First-principles data

[rev-vdW-DF2] Ge2ICl7 (Cm): density = 2.73 g/cm³, energy above competing phases = 12 meV/atom
[r²SCAN] YZrB4 (P6/mmm): net moment = 0.00 μB per atom
[r²SCAN+rVV10] BaTiO3 (Cmc21): volume = 13.2 Å³ per atom [measured: BaTiO3 (R3m): volume 12.83 Å³/atom (diffraction)]
[an independent-particle absorption spectrum (r²SCAN+D4, shifted to HSE06's gap)] ZrNCl (R-3m) (remark: by direct transitions alone, 1.08 eV above the indirect gap): photon energy at which absorption reaches 1 per μm = 3.82 eV
[r²SCAN+rVV10] LiSc2AuSn2 (P-4m2): energy of formation = -0.52 eV per atom
[r²SCAN+rVV10] TlSnI3 (Cmcm): net moment = 0.00 μB per atom
[r²SCAN+rVV10] GeSiCl4 (Amm2): net moment = 0.00 μB per atom
[r²SCAN] SrHg(SCN)4 (I222): electronic permittivity = 3.34, lowest optical vibration at Γ = 38 cm⁻¹, highest vibration at Γ, with the longitudinal shift = 2190 cm⁻¹
[r²SCAN+rVV10] Na2InPb (Pmmm): volume = 26.4 Å³ per atom
[anisotropic Eliashberg theory in PBEsol] HfH (P42/mmc): superconducting temperature by anisotropic Eliashberg theory = 0.0 K
[r²SCAN] TiCu5 (F-43m): volume = 12.5 Å³ per atom
[r²SCAN] C15 LaNi2 (Fd-3m): density = 8.71 g/cm³, energy above competing phases = 25 meV/atom, cohesive energy = 4.66 eV/atom, states at Fermi level = 0.50 per eV per atom
[r²SCAN with independent particles and HSE06's gap, at long wavelengths] LiSr2ReO6 (I4/m): long-wave birefringence by independent particles = 0.003, long-wave refractive index by independent particles = 2.22
[r²SCAN+rVV10] ZrSe2S (P21/m): density-of-states mass of the electrons = 1.16 mₑ, electron mass in the lightest direction = 0.12 mₑ, electron mass in the heaviest direction = 4.85 mₑ, electrons' distance to the next band at their edge = 0.30 eV, density-of-states mass of the holes = 3.80 mₑ, hole mass in the lightest direction = 0.53 mₑ
[r²SCAN] HfTaB4 (P6/mmm): root-mean-square Fermi velocity = 10.00 10⁵ m/s
[PBE] TiNi2Ga2 (I4/mmm): energy of formation = -0.33 eV per atom
[r²SCAN] KTmS2 (R-3m), temperature: 300: lattice thermal conductivity in its best direction at 300 K by the Boltzmann equation in r2SCAN = 6.03 W/(m K), mean lattice thermal conductivity with one isotope of each element at 300 K by the Boltzmann equation in r2SCAN = 4.98 W/(m K), share of the heat-carrying phonons' scattering that is by four-phonon collisions at 300 K by the Boltzmann equation in r2SCAN = 7 %, free path beyond which half of the heat is carried at 300 K by the Boltzmann equation in r2SCAN = 27.3 nm
[Boltzmann equation in r²SCAN] YbMg4S5 (R-3m), temperature: 300: mean lattice thermal conductivity in r2SCAN at 300 K = 4.4 W/(m K)
[r²SCAN] GeTe3I2 (P-3m1): hole mass in the heaviest direction = 5.01 mₑ, holes' distance to the next band at their edge = 0.47 eV, electrons' least distance to the next band, among the states near their edge = 0.25 eV, holes' least distance to the next band, among the states near their edge = 0.37 eV, mean electron mass within the layers in r2SCAN = 0.17 mₑ
[a learned potential, which relaxed it where DFT didn't] Li6CaCu2Al (R-3m): volume, as a learned potential alone relaxes it = 18.28 Å³ per atom, formation energy, as a learned potential alone relaxes it = -0.020 eV per atom, energy above rivals, as a learned potential alone relaxes it = 72 meV per atom
[r²SCAN] LiHCl2 (Pnnm): density = 1.98 g/cm³, energy above competing phases = 18 meV/atom, cohesive energy = 2.94 eV/atom
[r²SCAN] Hf2Zr2B2Cl3 (R3m), wavelength: 633, thickness: 10: least plasma energy over polarisations = 0.29 eV, reflectance at 633 nm = 42 %, plasmonic quality −ε1/ε2 at 633 nm = 0.00, lightness L* = 68, redness a* = 3, yellowness b* = 11
[r²SCAN+rVV10 with independent particles and HSE06's gap] Sn6SiO8 (F-43m): electronic permittivity by independent particles = 5.11, spread of the onset of absorption between polarisations = 0.00 eV, limiting solar efficiency of a film 500 nm thick = 8.0 %, absorption coefficient at 589 nm = 0.00 per μm
[r²SCAN, quasi-harmonic to first order] PbBiO2I (Cmcm): mean linear thermal expansion at 300 K by r2SCAN = 19.7 10⁻⁶/K, mean Grüneisen parameter at 300 K by r2SCAN = 1.46